Computed values

CsSbS2 in P21/c; r²SCAN; cell volume per atom: 33.7 Å3/atom [experiment: volume = 32.64 Å³/atom (diffraction)]